DFT results

wurtzite InP [P63mc] by BLYP+D3 => calculated E_g (direct) 0.276 eV [experiment: InP (P63mc): band gap = 1.42 eV (nanostructure, 300 K, photoluminescence)]
fcc ruthenium metal by DFT (PBEsol) => single-crystal elastic constant C44 266.2 GPa, Poisson's ratio (Voigt–Reuss–Hill average) 0.255, aggregate compressional wave velocity V_P 6.962 km s⁻¹, polycrystalline transverse sound velocity 3.990 km s⁻¹, elastic-constant Debye temperature T_D 556.1 K [experiment: Ru (A3, P63/mmc): Debye temperature = 580 K; Ru (P63/mmc): longitudinal speed of sound = 6.78 km/s (single crystal, 295 K); Ru (hcp, P63/mmc): Poisson's ratio = 0.25 (298 K, annealed), transverse speed of sound = 3740 m/s]